Calculations on hexagonal perovskite Ba5Ta4O15 (+0.8% uniaxial deformation along [1-100]) with r²SCAN50 yield a V/N of 14 Å^3/atom. When unstrained Ba5Ta4O15 (P-3m1) is measured, the volume is 14.29 Å³/atom (298 K, diffraction).

Calculations on InAl4PSb4 [R3m] (on the lattice of GaAl4PSb4) with PBEsol yield a lowest zone-center optical phonon frequency (negative if imaginary) of 26.47 cm^-1.

Calculations on Ag2Si [R-3m] with AM05 yield a density of states within about 0.2 eV of the Fermi energy of 0.234 states/eV per atom.

Calculations on NaLi2Ta3O6 [#8] with GAM yield a lowest zone-center optical phonon frequency (negative if imaginary) of 142.9 cm^-1.

Calculations on Li2AgPS4 [#121] with PBEsol+D3(BJ) yield a V/N of 19 Å^3/atom.

With rVV10, we obtain for Zr2SSeTe2 [#156] (+1.6% uniaxial deformation along [11-20]) a V/N of 28 Å^3/atom.

Calculations on 2H-BaNiO3 [P63/mmc] (+1.5% biaxial strain in the (10-10) plane) with PBEsol yield a V/N of 13 Å^3/atom. Experimentally, unstrained BaNiO3 (P63/mmc) has a volume of 13.20 Å³/atom (diffraction).

Calculations on α-PbO2 [Pbcn] (+1% uniaxial strain along [100], other dimensions held) with r2SCAN (remark: without LO-TO splitting) yield a highest Γ-point phonon frequency of 613 cm^-1. When unstrained PbO2 (P42/mnm) is measured, the highest zone-centre phonon is 653 cm⁻¹ (Raman).

With r²SCAN+SOC, we obtain for TiZr4 [#87] a density of states within about 0.2 eV of the Fermi energy of 1.393 states/eV per atom.

With HSE06, we obtain for Li2Tl2SSe3 [#5] a density of 5.459 g/cm^3, a mean distance to the closest neighbouring atom of 2.510 Å, a cell parameter a of 13.24 Å, a cell parameter along the b axis of 5.988 Å, a unit-cell edge length c of 5.916 Å and a β (conventional cell) of 116.2 deg.

Calculations on B7N4P3 [#119] (at a pressure of 1.5 GPa) with r2SCAN yield a V/N of 8 Å^3/atom.

Calculations on VGe2W3 [#123] with vdW-DF3-opt2 yield a ΔHf of 0.2 eV/atom.

With HISS, we obtain for Y2PtAu [#123] a V/N of 22 Å^3/atom.

With TM, we obtain for TiCu3 [P4/mmm] (remark: doubtful) a density of states within about 0.4 eV of the Fermi energy of 1.278 states/eV per atom, an electron spin polarization in an energy window around EF of 16.73 % and a maximum atom-resolved spin moment of 0.568 μ_B.

Calculations on TiTa2Mo5 [I4/mmm] with PET-OMat-S (machine-learned potential) yield a bulk modulus K of 215 GPa.

With r2SCAN, we obtain for KScZr2O6 [#44] a ΔHf of -3.4 eV/atom.